DFT results

## monoclinic gadolinium orthotantalate (GdTaO4) (P2/c, #13)
r²SCAN results
remark: without LO-TO splitting
highest Γ-point phonon frequency: 808 1/cm

## trigonal ordered WHfSe3.5Te0.5 (P3m1, #156), on the lattice of W2Re2Se7Te
PBE+D3(BJ) results
D(E) averaged from about 0.4 eV below to about 0.4 eV above E_F: 0.347 states/eV per atom

## zinc-blende stannous sulfide
RPBE results
atomic volume: 36.2 Å³ per atom
measured: SnS (Pnma): volume 24.31 Å³/atom (diffraction)

## trigonal ordered CuIn0.5Al0.5Se2 (P-3m1, #164), +1.5% uniaxial strain along [11-20]
GLLB-SC results
directionally averaged hole effective mass (harmonic mean): 0.657 mₑ

## cubic rubidium fluoride (RbF) (Pm-3m, #221)
PBE+D3(BJ) results
bulk modulus B_0: 32 GPa
measured: RbF (Fm-3m): bulk modulus 26.2 GPa

## trigonal Ge2Sc2Te5 (P-3m1, #164), -2.4% biaxial strain in the (0001) plane
HSEsol results
theoretical E_gap: 0.81 eV

## tetragonal ordered Cd0.5Hg0.5BrI (P-4m2, #115), +1.5% biaxial strain in the (001) plane
PBE+D3(BJ) results
remark: doubtful
ε_∞ (isotropic average): 5.075

## cubic perovskite calcium metastannate (Pm-3m, #221)
CHGNet 0.3.0 (machine-learned potential) results
bulk modulus B_0: 185 GPa
measured: CaSnO3 (Pnma): bulk modulus 163 GPa (high-pressure diffraction)

## orthorhombic ordered Hf0.5Ti0.5C (Pmmn, #59), +0.75% biaxial strain in the (010) plane
PBE results
atomic volume: 11.6 Å³ per atom

## CdZnO2 (P4/mmm)
rev-vdW-DF2 results
crystal density: 7.095 g/cm^3
⟨d_NN⟩: 2.122 Å
unit-cell parameter a: 3.976 Å
cell length c: 3.106 Å
average distance from the Zn site to its 4 nearest neighbors: 1.988 Å

## CuPt-ordered Ga2PAs (R3m)
LDA results
atomic volume: 20.8 Å³ per atom

## tetragonal NbVO4 (I-4m2, #119)
SevenNet-0 (machine-learned potential) results
atomic volume: 13.0 Å³ per atom